First-principles data

crystal & space group & method & result & experiment \\
\hline
Cu$_{2}$Ni$_{7}$Sc$_{3}$ & R-3m, rhombohedral & r2SCAN & hyperbolic bandwidth 0.00 eV; mean imaginary part of the interband dielectric function from 800 to 2500 nm 60 & - \\
C$_{10}$H$_{8}$N$_{2}$O$_{2}$S & P-1, triclinic & r2SCAN+rVV10 & mean atomic volume 10.0 A^3/atom & volume 10.55 Å³/atom (100 K, diffraction) \\
MnNi$_{2}$F$_{6}$ & P-31m, trigonal & HSE06 & calculated band gap E$_{g}$ 5.08 eV & - \\
PdRu$_{6}$Nb$_{5}$ & Immm, orthorhombic & r2SCAN & absorption cross section per unit volume of a small sphere in water from 400 to 700 nm 6.5 μm²/μm³; absorption cross section per unit volume of a small sphere in water from 700 to 1350 nm 2.7 μm²/μm³ & - \\
AlAu$_{7}$Ag$_{4}$ & P-3m1, trigonal & r2SCAN & electronic density of states N(E$_{F}$) with SO coupling 0.28 per eV per atom & - \\
GaCuBr$_{4}$ & P-42c, tetragonal & r2SCAN+rVV10 & V$_{zz}$ at the Cu nucleus -0.61 ×10²¹ V/m²; (V$_{xx}$ − V$_{yy}$)/V$_{zz}$ at the Cu site 0.00; magnitude of e²qQ/h at the Cu site 3.25 MHz; highest nuclear quadrupole resonance frequency of copper 1.62 MHz; V$_{zz}$ at the Ga nucleus -0.36 ×10²¹ V/m²; (V$_{xx}$ − V$_{yy}$)/V$_{zz}$ at the Ga site 0.78 & - \\
phosgenite-type lead bromocarbonate & - & HSE06 & calculated band gap E$_{g}$ 3.73 eV & - \\
Mn$_{2}$MgPbCl$_{8}$ & P2/m, monoclinic & r2SCAN+U+rVV10 & electron density-of-states effective mass 3.8 m₀; N$_{c}$ at room temperature 1.9e+20 per cm³; separation between the lowest conduction band and the next one of the same spin 0.09 eV; hole effective mass m$_{h}$* 1.1 m₀; hole density-of-states effective mass 2.5 m₀; valence band effective density of states N$_{v}$ at room temperature 1e+20 per cm³ & - \\
Rb2Ce3S6 & C2/m & r2SCAN+rVV10 & free-carrier plasma frequency 0.26 eV; v$_{F}$,rms 0.21 ×10⁵ m/s; interconnect figure of merit ρλ 174 ×10⁻¹⁶ Ω m²; lowest free-carrier plasma energy 0.03 eV; maximum plasma energy ħω_p 0.31 eV; electrical resistivity times electron mean free path (ρ·λ) for transport along the best axis 116 ×10⁻¹⁶ Ω m² & - \\
InCo$_{6}$Sc$_{12}$ & Im-3, cubic & r2SCAN & Sc local moment -0.13 μ_B; Co local moment 0.80 μ_B & - \\
monoclinic Cr1 Cs1 O7 V2 & No. 13 & r2SCAN+U & bulk/shear modulus ratio 1.65; speed of sound (longitudinal) 5.25 km/s; v$_{t}$ 3.04 km/s; mean sound speed 3.37 km/s; Debye temperature (Θ$_{D}$) 424 K; κ$_{L}$,min 1.1 W/m-K & - \\
LiBBr4 & P-42c & r2SCAN+rVV10 & average electron effective mass 1.20 m₀ & - \\